Computed values

Formula  Symmetry  Functional  Remark  Result  measured
MnAl3  P42/mnm  DFT-r2SCAN  -  largest atomic moment 1.95 μB; magnetisation 0.00 T; size of the spin polarisation at Fermi level 0.00 %; lead of parallel spins over the best other order -38.7 meV per magnetic atom  -
Ca$_2$TaMoO$_6$  P2$_1$/m, monoclinic  r2SCAN+U  -  largest atomic moment 1.62 μB; magnetisation 0.00 T; lead of parallel spins over the best other order -53 meV per magnetic atom  -
NaZr$_2$VF$_{11}$  C2/m, monoclinic  r2SCAN+U  -  largest atomic moment 2.27 μB; magnetisation 0.00 T; lead of parallel spins over the best other order -1 meV per magnetic atom  -
L10 FeAu  -  DFT-r2SCAN  -  largest atomic moment 3.21 μB; magnetisation 1.21 T; size of the spin polarisation at Fermi level 51 %; lead of parallel spins over the best other order 47 meV per magnetic atom  FeAu (P4/mmm): ordered moment 2.5 μB (film, for Fe)
Fe$_2$Co$_3$Ga  P$\bar{3}$m1, trigonal  DFT-r2SCAN  -  largest atomic moment 3.00 μB; magnetisation 1.71 T; size of the spin polarisation at Fermi level 64 %; lead of parallel spins over the best other order 116 meV per magnetic atom  -
Fe9Co7  Pm-3m  DFT-r2SCAN  -  largest atomic moment 3.04 μB; magnetisation 2.45 T; size of the spin polarisation at Fermi level 27 %; lead of parallel spins over the best other order 115 meV per magnetic atom  -
Ce$_2$Cu$_2$Hg  Cmmm, orthorhombic  DFT-r2SCAN  the magnetic order is undecided  largest atomic moment 1.03 μB; magnetisation 0.25 T; size of the spin polarisation at Fermi level 30 %; lead of parallel spins over the best other order 2 meV per magnetic atom  -
ScTaC  P$\bar{3}$m1, trigonal  DFT-r2SCAN  -  largest atomic moment 0.10 μB; magnetisation 0.00 T; size of the spin polarisation at Fermi level 0.00 %; lead of parallel spins over the best other order -24 meV per magnetic atom  -